First-principles data

compound & symmetry & case & lab value & theory & remark & result \\
\hline
Ga₂La & P6/mmm & - & - & DFT (PBE) & - & density of states within about 0.2 eV of the Fermi energy 0.534 states/eV per atom; average electron speed at the Fermi level 4.763 10⁵ m/s \\
GaN & - & freestanding sheet & - & DFT (PBE) & without LO-TO splitting & highest Γ-point phonon frequency 697 cm-1 \\
Cu₃Pt & P6̄m2 & - & Cu3Pt (Pm-3m): formation enthalpy -43.2 kJ/mol & MACE-MPA-0 (machine-learned potential) & - & enthalpy of formation -0.1 eV atom⁻¹ \\
RuCoSi2 & P21 & -3% biaxial strain in the (001) plane, other dimensions held & - & DFT (PBEsol) & - & mean nearest-neighbor separation 2.292 Å; shortest center-to-vertex distance in the Co coordination polyhedron 2.282 Å; longest Co bond length in the first coordination shell 2.799 Å \\
Sb & - & freestanding sheet & - & PBEsol+D3(BJ) & - & vacuum work function 3.9 eV \\
AgCo & P6̄m2 & - & - & MACE-MPA-0 (machine-learned potential) & - & lowest zone-center optical phonon frequency (negative if imaginary) 82.48 cm-1 \\
TaNbO4 & Cmmm & - & - & MACE-MPA-0 (machine-learned potential) & - & K_0 227 GPa \\
Li₃PS₂Se₂ & Fmm2 & - & - & r2SCAN meta-GGA & without LO-TO splitting & highest Γ-point phonon frequency 544 cm-1 \\
AlAsO₄ & I4̄ & under biaxial strain of -1.6% in the (001) plane & - & DFT (PBEsol) & - & relative change in the (001) interplanar spacing 1.142 % \\
cubic Na₃SbSe₄ & - & under biaxial strain of +2.4% in the (001) plane & - & GW (G0W0@PBE) & - & calculated minimum direct energy gap 2.138 eV \\
Sn₄Li₂HfCa & P4/mmm & at the lattice parameters of CaHfAg₂Sn₄ & - & DFT (PBEsol) & - & mean nearest-neighbor separation 3.071 Å; ⟨d_NN⟩ (Li site, 12-fold coordination) 3.143 Å \\
Na3In & I4/mmm & at 6 GPa & - & DFT (PBEsol) & - & a 4.457 Å; c lattice constant 9.083 Å; crystal density 3.383 g/cm3; mean nearest-neighbor separation 3.151 Å; shortest center-to-vertex distance in the Na coordination polyhedron 3.151 Å; longest Na bond length in the first coordination shell 3.181 Å \\
GeSi₅ & P3m1 & - & - & DFT (PBEsol) & - & enthalpy of formation 0.0 eV atom⁻¹ \\
HfZr3S8 & P1 & - & - & DFT (PBE) & - & mean atomic volume 21 Å^3/atom \\
CoNa₆Si₂O₈ & P1̄ & - & - & r2SCAN meta-GGA & - & magnetic moment 0.2 Bohr magnetons per atom \\
MoN & P6₃/mmc & ε_biax = +1.6% in the (0001) plane, all other strains zero & - & DFT-LDA & - & density of states within about 0.2 eV of the Fermi energy 0.400 states/eV per atom \\